First-principles data

According to MACE-MPA-0 (machine-learned potential), ordered Rb0.5Cs0.5O3 (space group Cmmm) (remark: doubtful: it relaxed to a cell whose proportions differ from the given one's by over 8%) has a bulk modulus B of 15 GPa. At the DFT-r2SCAN level, Mg4PdCu (space group I422) shows a formation energy of -0.31 eV per atom. At the DFT-HSE06 level, MgZn3S3Se (space group R3m) shows a theoretical smallest valence-to-conduction band gap at the same k-point of 2.822 eV. At the vdW-DF2 level, TaSi (space group Pnma) (uniaxial strain ε = +1% along [001]) shows a mean atomic volume of 16.3 Å³ per atom. According to r²SCAN+D3(BJ)-ATM, NbWSiP (space group Imm2) has a DOS within ~0.2 eV of E_F of 0.164 states/eV per atom and an average band velocity magnitude at E_F of 3.795 10⁵ m/s. At the DFT-PBEsol level, Ni2Au (space group Fd-3m) shows a room-temperature resistivity of 8.2 uOhm cm. At the DFT-r2SCAN level, ordered Mg0.4Zn0.6S0.4Te0.6 (space group R3m) (remark: without LO-TO splitting) shows a highest phonon wavenumber at q = 0 (without LO–TO splitting) of 334 cm⁻¹. According to DFT-PBEsol, YAlCO (space group R-3m) (remark: without LO-TO splitting) has a highest phonon wavenumber at q = 0 (without LO–TO splitting) of 752 cm⁻¹. According to PET-OMat-S (machine-learned potential), MnCo2Ga3 (space group P4/mmm) has a bulk modulus B of 143 GPa. According to GLLB-SC, SnSi4C5 (space group Imm2) has a theoretical smallest valence-to-conduction band gap at the same k-point of 1.985 eV. At the TM level, Hf4AgCu (space group P4/mmm) shows a formation energy of -0.12 eV per atom. At the DFT-HSE06 level, WAs2 (space group C2/m) (+3% uniaxial strain along [010]) shows a DOS within ~0.2 eV of E_F of 0.266 states/eV per atom, an elastic strain energy of 9.280 meV/atom and a uniaxial stress (tension positive) of 5.631 GPa. At the PBE0 level, Li2MgBr4 (space group Cmmm) (+0.75% shear strain between [100] and [001]) shows a theoretical smallest valence-to-conduction band gap at the same k-point of 6.536 eV, an elastic strain energy of 0.038 meV/atom and a shearing stress of 0.067 GPa. According to r²SCAN+D3(BJ), hexagonal mercury oxide has a mean atomic volume of 16.3 Å³ per atom. In the lab, HgO (Imm2) shows a volume of 16.13 Å³/atom (diffraction). At the DFT-PBEsol level, InBiO4 (space group P2/c) (lattice fixed to that of YBiO4) shows a theoretical E_g of 0.00 eV. According to DFT-r2SCAN, La2AgC (space group R-3m) has a (ρλ)_ab of 14.65 10⁻¹⁶ Ω m² and a c-axis resistivity–mean free path product of 64.28 10⁻¹⁶ Ω m².